MACE-MPA-0 (machine-learned potential) run on ordered SnSe₀.₅Te₀.₅ (No. 8), -1.5% [001] uniaxial strain finished: average volume per atom = 30.4 Å3/atom
PBE run on WC-type NbN, under 6 GPa finished: average volume per atom = 10.7 Å3/atom [observed: NbN (P-6m2) at ambient pressure: volume 10.44 Å³/atom (diffraction)]
GFN1-xTB (tight binding) run on TaSi₃C₂Ge₂ (No. 8) finished: average volume per atom = 14.1 Å3/atom
PET-OMat-S (machine-learned potential) run on FeCoO₂ (No. 123), (001)-plane biaxial strain: +0.75% (remark: not the ground state) finished: average volume per atom = 10.3 Å3/atom
SevenNet-l3i5 (machine-learned potential) run on In₂GaSb₃ (No. 156) finished: average volume per atom = 34.5 Å3/atom
WC run on NbP (No. 216) finished: average volume per atom = 21.2 Å3/atom
GFN1-xTB (tight binding) run on In3AlN4 (Pm), +1% uniaxial strain along [100] finished: average volume per atom = 16.1 Å3/atom
PBE+D3(BJ) run on Bi₃SbTe₆ (No. 160) finished: average volume per atom = 33.1 Å3/atom
PBE run on PbFCl (No. 216) finished: average volume per atom = 24.1 Å3/atom [observed: PbFCl (P4/nmm): volume 20.32 Å³/atom (diffraction)]
MACE-MPA-0 (machine-learned potential) run on CaPbHf₂O₆ (No. 38), under 5 GPa finished: average volume per atom = 13.4 Å3/atom
PBE run on CrAlB₃ (No. 8), (001)-plane biaxial strain: -2% finished: average volume per atom = 8.9 Å3/atom
PBEsol run on rock salt TiC (No. 225), (001)-plane biaxial strain: -0.75% finished: average volume per atom = 9.8 Å3/atom [observed: unstrained TiC (Fm-3m): volume 10.13 Å³/atom (diffraction)]
PET-MAD-S 1.6 (machine-learned potential) run on ordered TiSi₀.₅Ge₀.₅ (No. 47), under 20 GPa finished: average volume per atom = 13.3 Å3/atom
PBEsol+U run on Sr2HfTiO6 (I4/m), +1% biaxial strain in the (110) plane finished: average volume per atom = 12.9 Å3/atom
PBEsol run on Sr2RuSnO6 (P4/mmm) finished: average volume per atom = 12.7 Å3/atom
rigid-ion Morse (force field) run on MgZn₂O₃ (No. 8) finished: average volume per atom = 11.8 Å3/atom
CHGNet 0.3.0+D3(BJ) (machine-learned potential) run on InAlS₃ (No. 8), -3% [010] uniaxial strain finished: average volume per atom = 20.1 Å3/atom
PBE run on Ag3In3Au2 (Pmm2), at 4 GPa finished: average volume per atom = 19.1 Å3/atom
RPBE run on FeNiO₂ (No. 12), +1% [010] uniaxial strain finished: average volume per atom = 9.9 Å3/atom
PET-OMat-S (machine-learned potential) run on Pt₄Ni₄Ge₃Si₅ (No. 6), +3.6% [010] uniaxial strain finished: average volume per atom = 14.5 Å3/atom
r2SCAN run on SnSTe (No. 160) finished: average volume per atom = 28.0 Å3/atom
SevenNet-l3i5 (machine-learned potential) run on GeSiP2O (Cc) finished: average volume per atom = 18.3 Å3/atom
PBEsol run on Sn3Sb4 (P63/m), at 3 GPa finished: average volume per atom = 25.3 Å3/atom
PET-OMat-S (machine-learned potential) run on La₂BiScO₆ (No. 123) finished: average volume per atom = 15.6 Å3/atom